We ran r²SCAN on layered perovskite cesium antimony bromide and found that its volume is 38.6 Å³/atom. In the lab, it shows a volume of 37.80 Å³/atom (diffraction).

We ran r²SCAN on Ag3AsS4 (Pmn21) and found that its volume is 22.6 Å³/atom. As measured, it has a volume of 22.33 Å³/atom (diffraction).